* BaSrAsSbO6 (Cm): DFT (PBEsol) bulk modulus 121 GPa
* NdHI2 (P63/mmc), +1.5% shear strain between [11-20] and [0001]: MS-PBEl (remark: doubtful: the cells may be in different spin or electronic states, so their differences needn't come from the stated change) largest spin moment on one atom 2.675 μB
* zinc germanate (Zn2GeO4) (I-42m): AM05+U (remark: without LO-TO splitting) highest zone-center phonon frequency 740 cm-1; vs measured: Zn2GeO4 (R-3): highest zone-centre phonon 802 cm⁻¹ (micro-Raman)
* Ni2RhSc3 (P4/mmm): rev-vdW-DF2 formation energy -0.69 eV/atom